Simulation summary

| Compound | Symmetry | Case | Method | Remark | Result | measured |
|---|---|---|---|---|---|---|
| hexagonal MoReS4 | P-6m2, No. 187 | - | optB88-vdW | - | electronic DOS in a window of about ±0.2 eV centered on the Fermi energy 0.569 states/eV per atom | - |
| tetragonal Ca2ZnN2 | I4/mmm, No. 139 | - | DFT-PBE | - | length of lattice vector a 3.595 angstrom; unit-cell parameter c 12.59 angstrom; density 3.543 g/cm^3; mean distance to the closest neighbouring atom 2.062 angstrom; shortest center-to-vertex distance in the Ca coordination polyhedron 2.397 angstrom; maximum first-shell bond length around calcium 2.552 angstrom | a = 3.583, c = 12.658 Å (powder X-ray diffraction) |
| rhombohedral Sc2LaAlO6 | R3, No. 146 | - | DFT (r2SCAN) | without LO-TO splitting | ω_max(Γ) 694 cm-1 | - |
| tetragonal cesium superoxide | - | -2.4% biaxial strain in the (001) plane | DFT (r2SCAN) | - | lowest ω_opt(Γ) (< 0 if imaginary) 156.6 cm-1 | - |
| tetragonal Sr2FeNiO6 | P4/mmm, No. 123 | - | AM05 | - | electronic DOS in a window of about ±0.2 eV centered on the Fermi energy 0.603 states/eV per atom; maximum spin magnetic moment on a single atom 2.593 Bohr magnetons | - |
| hexagonal TiAl (titanium aluminide) | P-6m2, No. 187 | +1.6% biaxial strain in the (11-20) plane, other dimensions held | DFT (r2SCAN) | - | electronic DOS in a window of about ±0.2 eV centered on the Fermi energy 1.156 states/eV per atom; mean Fermi speed 3.141 10⁵ m/s; strain energy 6.064 meV per atom; avg. in-plane stress (+ = tension) 3.995 GPa | - |
| tetragonal PbF4 (lead tetrafluoride) | I4/mmm, No. 139 | at 2 GPa | PBE+D3(BJ) | - | lowest ω_opt(Γ) (< 0 if imaginary) 101.5 cm-1; average ε_∞ 3.168; n_avg (long-wavelength limit, mean over directions) 1.780 | - |
| monoclinic MoAg | P21/m, No. 11 | - | DFT (r2SCAN) | - | electronic DOS in a window of about ±0.2 eV centered on the Fermi energy 0.492 states/eV per atom | - |
| NaTiNBr | R3m | +1.5% biaxial strain in the (0001) plane | DFT-PBEsol | - | mean Fermi speed 1.519 10⁵ m/s; maximum spin magnetic moment on a single atom 0.688 Bohr magnetons; strain energy 4.054 meV per atom; avg. in-plane stress (+ = tension) 3.077 GPa | - |
| cubic Ba2TaTiO6 | Fm-3m, No. 225 | - | DFT-PBE | - | enthalpy of formation -3.06 eV atom⁻¹ | - |
| GaAlNP | P3m1 | - | DFT (LDA) | without LO-TO splitting | ω_max(Γ) 688 cm-1 | - |
| hexagonal MnCoP | P-62m, No. 189 | -1.2% biaxial strain in the (0001) plane | DFT-PBE | - | length of lattice vector a 5.775 angstrom; unit-cell parameter c 3.477 angstrom; density 7.186 g/cm^3; mean distance to the closest neighbouring atom 2.254 angstrom; shortest center-to-vertex distance in the Mn coordination polyhedron 2.358 angstrom; maximum first-shell bond length around manganese 2.698 angstrom | - |
| trigonal Al3P2As | P3m1, No. 156 | - | MACE-MPA-0 (machine-learned potential) | - | V/N 21.5 Å³ per atom | - |
| triclinic ordered In1.25Ga0.75O3 | P1, No. 1 | - | DFT-PBE | - | maximum first-shell bond length around indium 2.437 angstrom | - |
| orthorhombic CsAg2Cl3 | Cmcm, No. 63 | - | hybrid DFT (HSE06) | - | calculated smallest direct gap 3.757 eV | - |
| trigonal Ta4OSe7 | P3m1, No. 156 | - | DFT (LDA) | - | enthalpy of formation -1.00 eV atom⁻¹ | - |
| orthorhombic Co3Pt3Al2 | Fmmm, No. 69 | - | optB86b-vdW | - | electronic DOS in a window of about ±0.2 eV centered on the Fermi energy 1.113 states/eV per atom; spin polarization near E_F -68.99 %; maximum spin magnetic moment on a single atom 1.517 Bohr magnetons | - |
| tetragonal NbP (niobium phosphide) | I41md, No. 109 | -0.5% biaxial strain in the (001) plane | DFT-PBEsol | - | relative change in the (001) interplanar spacing 0.630 % | - |
| tetragonal Sr2ZrHfO6 | P4/mbm, No. 127 | - | DFT-PBE | - | enthalpy of formation -3.36 eV atom⁻¹ | - |
| cubic K2HgBiF6 | Fm-3m, No. 225 | - | PET-MAD-S 1.6 (machine-learned potential) | - | V/N 21.3 Å³ per atom | - |
| beta-tin-type indium antimonide | - | +1.6% biaxial strain in the (001) plane | PBE+D3(BJ) | - | V/N 27.7 Å³ per atom | unstrained InSb (F-43m): volume = 33.98 Å³/atom (diffraction) |
| tetragonal Ge2ZrHfO6 | P4/mmm, No. 123 | - | DFT-PBE | doubtful | conduction-band effective mass 0.29 m₀ | - |
| Pt3Al7 | Im-3m | - | DFT-PBE | - | calculated bandgap 0.00 eV | - |
| rhombohedral GeZrO4 | R-3m, No. 166 | - | DFT-PBEsol | - | V/N 10.0 Å³ per atom | GeZrO4 (I41/a): volume = 10.41 Å³/atom (diffraction) |